Computed values

[r2SCAN+rVV10] Cr1 Hf1 N1 Se2 in R-3m: formation energy from the elements = -1.35 eV/atom
[r2SCAN] Gd1 I5 Ru1 Y3 in P1: shear modulus = 13 GPa, E = 32 GPa
[r2SCAN+rVV10] phosphoric anhydride (P₂O₅) in Pnma: B0 = 47 GPa; vs experimental value: P2O5 (amorphous): bulk modulus 25.3 GPa
[r2SCAN] Mn in I-43m: mean atomic volume = 14.3 Å³/atom; vs experimental value: volume 12.20 Å³/atom (diffraction)
[r2SCAN+D4] Br1 I1 Zr1 in R3m: mean atomic volume = 28.4 Å³/atom
[r2SCAN] bismuth indate (BiInO₃) in C2/c: formation energy from the elements = -1.54 eV/atom
[r2SCAN] Ti2B2C in P63/mmc: formation energy from the elements = -1.05 eV/atom
[HSE06] ordered RuSe₀.₅S₁.₅ in R-3: computed E_gap = 1.38 eV
[r2SCAN+rVV10] Ag1 Sb1 Te1 in P2₁/c: computed E_gap = 0.00 eV
[r2SCAN+U] Al1 B1 Co1 O4 in Pnma: shear modulus = 109 GPa, E = 276 GPa
[r2SCAN] YCu3Ge2 in P6/mmm: magnetic moment per atom = 0.00 μB per atom
[r2SCAN+rVV10] K2Ag3AuTe3 in C2/m: mean atomic volume = 28.1 Å³/atom